| Compound | Symmetry | Case | Method | Remark | Result | experiment |
|---|---|---|---|---|---|---|
| Ti3Se | Cmcm | on the lattice of Ti3S | DFT-HSE06 | - | D(E) averaged from about 0.2 eV below to about 0.2 eV above E_F 0.363 states/eV per atom | - |
| bcc vanadium metal | - | uniaxial strain ∥ [111]: -0.75% | DFT-r2SCAN | doubtful: the average over energy may be far from the value at the Fermi level itself, and can even change the other way | D(E) averaged from about 0.2 eV below to about 0.2 eV above E_F 1.685 states/eV per atom | - |
| Ba2MoCuN | P4/mmm | - | PBEsol+SOC | - | D(E) averaged from about 0.2 eV below to about 0.2 eV above E_F 0.711 states/eV per atom; highest spin moment of any atom 1.270 μ_B; maximum absolute m_orb over all atomic sites 0.064 μ_B | - |
| MgHfAu4Zn2 | P4/mmm | - | DFT-HSE06 | - | D(E) averaged from about 0.2 eV below to about 0.2 eV above E_F 0.301 states/eV per atom | - |
| In3NAs2 | P3m1 | +3% uniaxial strain along [0001], other dimensions held | DFT-r2SCAN | - | D(E) averaged from about 0.2 eV below to about 0.2 eV above E_F 0.125 states/eV per atom; strain energy per atom 8.827 meV atom⁻¹; σ_uniaxial (tensile > 0) 3.879 GPa | - |
| LaScGa4 | P6/mmm | - | DFT (LDA) | - | D(E) averaged from about 0.2 eV below to about 0.2 eV above E_F 0.534 states/eV per atom | - |
| Sc2WC2 | C2/c | - | r2SCAN+SOC | - | D(E) averaged from about 0.2 eV below to about 0.2 eV above E_F 0.428 states/eV per atom | - |
| La3Zn | P4/mmm | - | DFT-PBEsol | - | D(E) averaged from about 0.2 eV below to about 0.2 eV above E_F 1.212 states/eV per atom; mean magnitude of the group velocity on the Fermi surface 3.427 10⁵ m/s; isotropically averaged Drude plasma energy 4.330 eV; bare in-plane plasma frequency ω_p,ab 4.544 eV; c-axis Drude plasma frequency 3.865 eV; orientation-averaged ρλ product 11.76 10⁻¹⁶ Ω m² | - |
| HfVCSi | Pmn2_1 | using the HfTiCSi cell parameters | DFT-PBEsol | - | D(E) averaged from about 0.2 eV below to about 0.2 eV above E_F 0.642 states/eV per atom | - |
| Ca2CuZn | R3m | - | HSE06+D3(BJ) | - | D(E) averaged from about 0.2 eV below to about 0.2 eV above E_F 0.499 states/eV per atom; mean magnitude of the group velocity on the Fermi surface 6.433 10⁵ m/s | - |
| AlSnS2 | R-3m | - | HISS | - | D(E) averaged from about 0.2 eV below to about 0.2 eV above E_F 0.137 states/eV per atom | - |
| YTaAs | I4/mmm | +0.75% biaxial strain parallel to (001) | HSEsol | doubtful: the k-mesh, or the interpolation on it, may be too coarse | D(E) averaged from about 0.2 eV below to about 0.2 eV above E_F 0.500 states/eV per atom | - |
| SrCaLa2Cu | P4/mmm | - | DFT-r2SCAN | - | D(E) averaged from about 0.2 eV below to about 0.2 eV above E_F 1.652 states/eV per atom; isotropically averaged Drude plasma energy 2.498 eV; bare in-plane plasma frequency ω_p,ab 2.514 eV; c-axis Drude plasma frequency 2.464 eV; orientation-averaged ρλ product 22.06 10⁻¹⁶ Ω m²; in-plane ρλ product 22.30 10⁻¹⁶ Ω m² | - |
| manganese aluminium boride MAB phase | - | - | DFT-PBEsol | - | D(E) averaged from about 0.2 eV below to about 0.2 eV above E_F 0.538 states/eV per atom; spin polarization ratio near the Fermi energy 19.30 %; highest spin moment of any atom 0.351 μ_B | ordered moment = 0.71 μB (for Mn, 1.6 K, neutron powder diffraction) |
| Ru2CuAl3 | Cmmm | using the Ru2AuAl3 cell parameters | vdW-DF-C09 | - | D(E) averaged from about 0.2 eV below to about 0.2 eV above E_F 0.346 states/eV per atom | - |
| BaMgZn2 | Amm2 | - | DFT-r2SCAN | - | D(E) averaged from about 0.2 eV below to about 0.2 eV above E_F 0.613 states/eV per atom; mean magnitude of the group velocity on the Fermi surface 5.102 10⁵ m/s; isotropically averaged Drude plasma energy 4.347 eV; orientation-averaged ρλ product 15.67 10⁻¹⁶ Ω m² | - |
| Mo3Ru | Immm | - | DFT (LDA) | - | D(E) averaged from about 0.2 eV below to about 0.2 eV above E_F 0.970 states/eV per atom; mean magnitude of the group velocity on the Fermi surface 4.164 10⁵ m/s | - |
| YAlSn | P-6m2 | - | DFT-HSE06 | - | D(E) averaged from about 0.2 eV below to about 0.2 eV above E_F 0.133 states/eV per atom; Hill shear modulus 36.98 GPa; modulus of elasticity (Hill average) 94.09 GPa; C11 130.7 GPa; C12 78.15 GPa; C13 31.64 GPa | - |
| Ti3Mo2Pd | P4/mmm | - | r2SCAN-L | - | D(E) averaged from about 0.2 eV below to about 0.2 eV above E_F 1.062 states/eV per atom | - |
| Ca2TaO4 | I4/mmm | P = 2 GPa | DFT-HSE06 | - | D(E) averaged from about 0.2 eV below to about 0.2 eV above E_F 0.252 states/eV per atom | - |
| Ca2Mn4PbGe3 | Amm2 | using the Ba2Mn4PbGe3 cell parameters | DFT (LDA) | - | D(E) averaged from about 0.2 eV below to about 0.2 eV above E_F 0.573 states/eV per atom; spin polarization ratio near the Fermi energy -17.18 %; highest spin moment of any atom 2.284 μ_B | - |
| MoP (molybdenum monophosphide) | P-6m2 | +2% biaxial strain parallel to (11-20) | r2SCAN+rVV10 | - | D(E) averaged from about 0.2 eV below to about 0.2 eV above E_F 0.377 states/eV per atom; mean magnitude of the group velocity on the Fermi surface 6.347 10⁵ m/s; isotropically averaged Drude plasma energy 5.450 eV; orientation-averaged ρλ product 11.53 10⁻¹⁶ Ω m²; strain energy per atom 17.09 meV atom⁻¹; average in-plane stress (σ_xx + σ_yy)/2 (tensile > 0) 9.368 GPa | - |
| Ru3Mo3N4 | P4mm | using the Nb3Mo3N4 cell parameters | DFT-HSE06 | - | D(E) averaged from about 0.2 eV below to about 0.2 eV above E_F 0.396 states/eV per atom; spin polarization ratio near the Fermi energy -38.34 %; highest spin moment of any atom 1.232 μ_B | - |
| MoCu2Al | P4/mmm | - | DFT (LDA) | - | D(E) averaged from about 0.2 eV below to about 0.2 eV above E_F 0.509 states/eV per atom; mean magnitude of the group velocity on the Fermi surface 3.596 10⁵ m/s | - |